DFT results

At the LDA level, InGa5As5Sb (space group P3m1) (-2.4% biaxial strain in the (0001) plane) shows a calculated band-gap energy of 0.0 eV. According to HSE06@PBE, polar orthorhombic HfO₂ (space group No. 29) has a calculated band-gap energy of 6.4 eV. In experiments on HfO2 (phase not stated), the band gap is 5.9 eV. At the PBE0@PBE level, ordered W₀.₅Mo₀.₅O₃ (space group No. 4) (biaxial ε_∥ = +2%, (001) plane) shows a calculated band-gap energy of 3.5 eV. According to LDA, PbCdSSe (space group No. 160) (under uniaxial strain of +2% in the [0001] direction, other dimensions fixed) has a calculated band-gap energy of 0.5 eV. At the PBEsol level, BaTiO3 (space group Amm2) shows a calculated band-gap energy of 2.2 eV. In the lab, BaTiO3 (P4mm) shows a band gap of 3.23 eV. According to GLLB-SC, Ge4SSe3 (space group P21) (+2.4% uniaxial strain along [010]) has a calculated band-gap energy of 1.6 eV. Experimentally, GeS0.25Se0.75 (alloy, Pnma) has a band gap of 1.27 eV (nanostructure, diffuse reflectance). According to B3LYP, cubic SrTiO₃ (uniaxially strained by -1% along [001]) has a calculated band-gap energy of 3.5 eV. When unstrained SrTiO3 (perovskite, Pm-3m) is measured, the band gap is 3.25 eV (indirect). According to RPBE, Ca₂SbTaO₆ (space group No. 87) has a calculated band-gap energy of 1.7 eV. According to GW (G0W0 from PBE), CaMgF4 (space group Cmmm) (+3.6% uniaxial strain along [100], other dimensions held) has a calculated band-gap energy of 10.3 eV. At the WC level, TaRu (space group No. 123) shows a calculated band-gap energy of 0.0 eV. According to GW (G0W0 from PBE), rock-salt BaSe (at a pressure of 1 GPa) has a calculated band-gap energy of 2.9 eV. In experiments on BaSe (Fm-3m) at ambient pressure, the band gap is 3.6 eV. According to GW (G0W0 from PBE), LaYO₃ (space group No. 156) (under uniaxial strain of +3% in the [112̄0] direction, other dimensions fixed) has a calculated band-gap energy of 5.4 eV. According to r2SCAN, TiPtSi (space group No. 62) (biaxial ε_∥ = -2.4%, (100) plane) has a calculated band-gap energy of 0.0 eV. At the HSE06 level, Pb₃ZrNb₂O₉ (space group No. 65) shows a calculated band-gap energy of 0.0 eV. According to PBE, Hf2Ti3Mo3N8 (space group Pm) (at 10 GPa) has a calculated band-gap energy of 0.0 eV. At the PBE level, Ge₂ZrSnO₆ (space group No. 123) shows a calculated band-gap energy of 1.5 eV. According to PBE, AgCuAl₂S₄ (space group No. 82) (in the unit cell of AgCuGa₂S₄) has a calculated band-gap energy of 1.5 eV. According to HSE06@PBE, ordered Ge₀.₅Si₂.₅N₄ (space group No. 82) (biaxial ε_∥ = -0.8%, (001) plane) has a calculated band-gap energy of 5.1 eV. According to GW (G0W0 from LDA), InGaN2 (space group P3m1) (at 9 GPa) has a calculated band-gap energy of 1.3 eV. Experiment gives In0.5Ga0.5N (alloy, wurtzite, P63mc) a band gap of 1.75 eV (film, 295 K, optical absorption). At the PBE level, Ni4AlAs3 (space group P-6m2) shows a calculated band-gap energy of 0.0 eV. At the PBE0@PBE level, Sn3HfF10 (space group Pmmm) (at 9 GPa) shows a calculated band-gap energy of 3.9 eV. At the revTPSS level, anatase TiO₂ shows a calculated band-gap energy of 2.1 eV. Experiment gives TiO2 (I41/amd) a band gap of 3.2 eV (anatase, bulk value). According to HSE06@PBE, ordered Mg₀.₂₅Zn₀.₇₅O (space group No. 25) (biaxial ε_∥ = -1.5%, (001) plane) has a calculated band-gap energy of 2.9 eV. Measurements on Mg0.25Zn0.75O (alloy, wurtzite, P63mc) find a band gap of 3.8 eV (film, 300 K, optical absorption). At the HSE06@PBE level, ordered WS₀.₅Se₁.₅ (space group No. 12) (under +1.5% shear between [010] and [100]) shows a calculated band-gap energy of 1.4 eV. According to HSE06@PBE, BaCaYBiO6 (space group F-43m) has a calculated band-gap energy of 3.7 eV. At the GW (G0W0 from PBE) level, ZrSiO₄ (space group No. 216) shows a calculated band-gap energy of 6.9 eV. Experiment gives ZrSiO4 (body-centred tetragonal, I41/amd) a band gap of 6.5 eV (approximate). According to r2SCAN, MgVHg₆ (space group No. 187) has a calculated band-gap energy of 0.0 eV. At the HSE03 level, Pb₂NbTiO₆ (space group No. 123) (uniaxially strained by +3% along [110]) shows a calculated band-gap energy of 0.0 eV. According to HSE06@PBE, Al4Se3S (space group P3m1) (on the lattice of Ga4Se3S) has a calculated band-gap energy of 1.7 eV. According to PBE, Ge₄SSe₂Te (space group No. 25) has a calculated band-gap energy of 0.0 eV. At the r2SCAN+rVV10 level, InAl₂Bi₃ (space group No. 156) (in the unit cell of InAl₂Sb₃) shows a calculated band-gap energy of 0.0 eV. According to revPBE, YGaAl₂N₄ (space group No. 25) (in the unit cell of YScAl₂N₄) has a calculated band-gap energy of 0.3 eV.